r2SCAN+rVV10 predicts that monoclinic CrRb2S3 (space group C2/c) has a shear modulus μ of 13 GPa and a Young's modulus of 33 GPa. When Ti5Te4 (I4/m) is measured, the volume is 21.65 Å³/atom (diffraction). GGA-PBEsol predicts that tetragonal Ti5Te4 (space group I4/m) has a volume of 21 Å³ per atom. r2SCAN meta-GGA gives FeNiSb4 (space group P21/c) a K_0 of 87 GPa. r2SCAN+U predicts that Ba3MnO5 (space group I4/mcm) has a K_0 of 79 GPa. r2SCAN+rVV10 gives orthorhombic PbIn4Sr3 (space group Cmcm) a volume of 31 Å³ per atom. HSE06 hybrid DFT predicts that rhombohedral Al3O7P (space group R3m) has a computed minimum direct band gap of 7.50 eV, a ρ of 3.34 g/cm³ and an energy relative to competing phases of 35 meV per atom. r2SCAN meta-GGA predicts that orthorhombic ZnLa3Si3 (space group Cmcm) has a volume of 24 Å³ per atom. r2SCAN meta-GGA predicts that orthorhombic InPdBa (space group Pbcm) has a shear modulus μ of 13 GPa and a Young's modulus of 34 GPa.